DFT results

| crystal | symmetry | system | functional | remark | volume [Å³ per atom] | observed |
|---|---|---|---|---|---|---|
| strontium yttrium niobate (Sr$_{2}$YNbO$_{6}$) | P2$_{1}$/c, #14 | 8 GPa | DFT-r2SCAN | - | 13.5 | Sr2YNbO6 (P21/c) at ambient pressure: volume 14.05 Å³/atom (293 K, diffraction) |
| zinc tungsten oxide (ZnWO$_{4}$) | I4$_{1}$/a, #88 | - | DFT-r2SCAN | - | 11.2 | ZnWO4 (P2/c): volume 11.07 Å³/atom (293 K, diffraction) |
| Pt2Sn3 | P21/m | - | MACE-MPA-0 (machine-learned potential) | - | 23.3 | Pt2Sn3 (P63/mmc): volume 21.08 Å³/atom (diffraction) |
| Hg$_{2}$Cd$_{2}$STe$_{3}$ | P3m1, #156 | +1% (0001) biaxial strain | r2SCAN+D4+SOC | - | 32.7 | - |
| sodium calcium iridium hydride NaCaIrH$_{6}$ | P4/nmm, #129 | -0.8% (001) biaxial strain | DFT-HSE06 | - | 10.5 | - |
| Mg-Y-Sn compound Mg$_{2}$Y$_{3}$Sn | P$\bar{3}$m1, #164 | -1.2% (0001) biaxial strain | DFT-r2SCAN | - | 26.2 | - |
| La-Pt-Hg compound La$_{2}$Pt$_{3}$Hg$_{3}$ | Amm2, #38 | -1.6% (001) biaxial strain | DFT-r2SCAN | - | 22.9 | - |
| V8CrMn | C2/m | - | MACE-MPA-0 (machine-learned potential) | - | 12.8 | - |
| GeSnSTe | P4/mmm, #123 | 4 GPa | DFT-PBEsol | - | 23.8 | - |
| Ag-Cu-In compound Ag$_{2}$CuIn | P3m1, #156 | 8 GPa | PET-MAD-S 1.6 (machine-learned potential) | - | 16.1 | - |
| Mg2Sc2O5 | P63/mmc | - | rigid-ion Morse (force field) | - | 12.6 | - |
| SbAl$_{4}$BAs$_{6}$ | P3m1, #156 | - | PET-MAD-S 1.6 (machine-learned potential) | - | 22.9 | - |
| In5NAs4 | I4/mmm | - | r2SCAN-L | - | 21.5 | - |
| dialuminum trisulfide (Al$_{2}$S$_{3}$) | Cm, #8 | - | DFT-HSE06 | - | 24.2 | - |
| rubidium lithium copper selenide RbLiCuSe$_{2}$ | I$\bar{4}$m2, #119 | - | DFT-PBEsol | - | 22.2 | - |
| Sc3CrN4 | P2/c | - | DFT-PBEsol | not the ground state | 10.4 | - |
| SnZrS$_{2}$Se$_{2}$ | P3m1, #156 | -2.4% (0001) biaxial strain | PET-MAD-S 1.6+D3(BJ) (machine-learned potential) | - | 23.6 | - |
| tetragonal bismuth(III) oxybromide | P4/nmm, #129 | -3% (001) biaxial strain | PET-OMAD-S+D3(BJ) (machine-learned potential) | doubtful: it relaxed to a cell whose proportions differ from the given one's by over 8% | 19.3 | unstrained BiOBr (P4/nmm): volume 20.64 Å³/atom (diffraction) |
| La-Pb compound La$_{3}$Pb$_{7}$ | Cmmm, #65 | - | DFT-HSE06 | - | 30.9 | - |
| TaPtSi | F-43m | - | r2SCAN+rVV10 | - | 17.7 | - |
| Pt-Co compound Pt$_{3}$Co$_{7}$ | Amm2, #38 | - | MACE-MPA-0 (machine-learned potential) | - | 12.5 | - |
| scandium silver sulfide Sc$_{5}$AgS$_{8}$ | F$\bar{4}$3m, #216 | -1% (111) biaxial strain | DFT-PBEsol | - | 21.2 | - |
| In4BN4Sb | R3m | - | rev-vdW-DF2 | - | 16.6 | - |
| rubidium thallium gold iodide RbTlAu$_{2}$I$_{4}$ | I222, #23 | - | DFT-r2SCAN | - | 40.8 | - |
| Mg$_{4}$S$_{2}$SeTe | P3m1, #156 | +2% (0001) biaxial strain | MACE-MPA-0 (machine-learned potential) | - | 27.5 | - |
| CsVAs2O7 | C2 | +3% biaxial strain in the (010) plane | DFT-r2SCAN | - | 19.3 | - |
| SrAlGeH | P3m1 | +1% biaxial strain in the (10-10) plane | DFT-r2SCAN | - | 19.7 | - |
| yttrium scandium indium nitride Y$_{2}$Sc$_{2}$InN$_{5}$ | C2, #5 | - | DFT-r2SCAN | - | 13.0 | - |
| W-Rh-Al compound WRh$_{2}$Al | P4/mmm, #123 | -1% (100) biaxial strain | PET-OMat-S (machine-learned potential) | - | 14.0 | - |
| Hf4BC3 | Pm-3m | - | DFT-PBEsol | - | 12.5 | - |
| SnZn$_{2}$SiAs$_{4}$ | I$\bar{4}$, #82 | - | SCAN0 | - | 22.9 | - |
| barium zirconium oxide BaZr$_{4}$O$_{9}$ | Pmmn, #59 | - | DFT-PBEsol | - | 15.4 | - |